Simulation summary

| formula | space group | system | functional | result | expt. |
|---|---|---|---|---|---|
| Fe3Sn | P63/mmc, #194 | - | DFT (PBEsol) | cell volume per atom 13.2 A^3/atom | volume 13.98 Å³/atom (diffraction) |
| VBC | P-6m2, #187 | B_i⁰, 36-atom cell, from the pure elements | PET-OMat-S (machine-learned potential) | E_form 2.86 eV | - |